First-principles data

DD-RSH-CAM with spin-orbit coupling run on orthorhombic LiSrP (Pnma, #62) finished: theoretical E_gap = 2.12 eV
r²SCAN run on Ba3Cu2Ga (P3m1) finished: ρ = 4.58 g/cm3, formation energy ΔEcp relative to the most competing phases = 43 meV per atom, atomisation energy per atom = 2.94 eV per atom, DOS at EF = 0.79 per eV per atom
r2SCAN+U run on orthorhombic NiSi2O5 (Pbcn, #60) finished: ρ = 3.45 g/cm3, formation energy ΔEcp relative to the most competing phases = 39 meV per atom
r²SCAN run on hexagonal Ti2Fe3Al (P6_3/mmc, #194) finished: volume = 13.5 Å^3/atom
r²SCAN run on hexagonal HfMnGe (P-62m, #189) finished: bulk modulus B = 125 GPa
r2SCAN+rVV10 run on cubic SrPb3Se4 (Pm-3m, #221) finished: formation enthalpy = -1.10 eV per atom
r²SCAN run on trigonal Cu6Sn (P312, #149) finished: magnetic moment per atom = 0.00 Bohr magnetons per atom
r2SCAN+U run on orthorhombic CuCdO2 (Cmme, #67) finished: theoretical E_gap = 0.86 eV
r²SCAN run on CaZrAs (Cmme) finished: ρ = 4.55 g/cm3, atomisation energy per atom = 4.20 eV per atom, DOS at EF = 0.349 per eV per atom
r2SCAN+rVV10 run on CeNb2Sb4 (P4/mmm) finished: ρ = 7.51 g/cm3, formation energy ΔEcp relative to the most competing phases = 273 meV per atom, atomisation energy per atom = 4.52 eV per atom, DOS at EF = 0.65 per eV per atom
r²SCAN run on cubic ScMgCu4 (F-43m, #216) finished: shear modulus μ = 56 GPa, elastic modulus (E) = 145 GPa
r2SCAN+rVV10 run on monoclinic Sr3LaScN4 (P2_1/c, #14) finished: formation enthalpy = -1.24 eV per atom
r²SCAN run on hexagonal FeNi7 (P-6m2, #187) finished: ρ = 9.06 g/cm3, formation energy ΔEcp relative to the most competing phases = 45 meV per atom, atomisation energy per atom = 4.68 eV per atom, DOS at EF = 1.33 per eV per atom
r²SCAN run on rhombohedral Mn3Ir9B4 (R3m, #160) (remark: the magnetic order is undecided) finished: largest local moment = 3.93 μB, saturation magnetization = 0.25 T, magnitude of the spin polarization at the Fermi level = 19 %, FM stabilisation energy against the most favourable competing order = -99 meV per magnetic atom
r²SCAN run on monoclinic Ag2CdSiSeS3 (Cm, #8), (0 1 0)-oriented surface finished: specific surface energy = 0.46 J/m2
r²SCAN run on rhombohedral TaNi4CuZn2Al2 (R-3m, #166) finished: volume = 12.5 Å^3/atom
r2SCAN+U run on NiIr2O5 (Pnma) finished: ρ = 10.28 g/cm3, DOS at EF = 0.271 per eV per atom
GGA-PBEsol run on hexagonal Mo2Mn3Si (P6_3/mmc, #194) finished: bulk modulus B = 268 GPa
rev-vdW-DF2 run on AuPS4 (P-1) finished: volume = 25.4 Å^3/atom [measured: volume 26.50 Å³/atom (diffraction)]
a learned potential run on tetragonal V33Cr3B16As6 (I4, #79), pair: Cr V finished: energy cost of the most favorable two-atom site exchange from a machine learning interatomic potential, in cells relaxed by that potential and not by DFT = -0.02 eV, E(lowest other ordering) − E(crystal) from an ML potential (ML-relaxed cells without DFT relaxation, smallest cells only unless clearly negative in another) = 1 meV per atom
r2SCAN+rVV10 run on hexagonal Sc2SnSiSe6 (P6_3/mcm, #193) finished: formation enthalpy = -1.10 eV per atom
r²SCAN run on rhombohedral NaCa3Mn4Te8 (R-3m, #166) finished: magnetic moment per atom = 1.19 Bohr magnetons per atom
r²SCAN run on monoclinic Sr2BiAlO5 (Pc, #7) finished: formation enthalpy = -2.67 eV per atom
r2SCAN+rVV10 run on rhombohedral SiB2CS2 (R-3m, #166) finished: volume = 12.7 Å^3/atom
r²SCAN run on tetragonal MnFe8 (I4/mmm, #139), (6 3 1)-oriented surface finished: workfunction = 4.08 eV
r2SCAN+rVV10 run on ZrSn2Se6 (I4/mmm) finished: ρ = 5.92 g/cm3, formation energy ΔEcp relative to the most competing phases = 259 meV per atom, atomisation energy per atom = 3.80 eV per atom, DOS at EF = 0.34 per eV per atom
r²SCAN run on triclinic Ba3RhAs3 (P-1, #2), NSP calculation finished: volume = 29.1 Å^3/atom
HSE run on cubic K2MnCl6 (Fm-3m, #225) finished: formation enthalpy = -1.50 eV per atom
r²SCAN run on Mn2Pt (Cmcm) finished: theoretical E_gap = 0.00 eV
r²SCAN run on tetragonal FeIr4Al3 (P4/mmm, #123) finished: magnetic moment per atom = 0.54 Bohr magnetons per atom
r2SCAN+rVV10 run on orthorhombic CdTe (Pbca, #61), (1 1 0)-oriented surface (remark: perhaps lowered by a distortion) finished: specific surface energy = 0.35 J/m2
r2SCAN+U+rVV10 run on rhombohedral BiNi2AlO6 (R3, #146) finished: volume = 10.4 Å^3/atom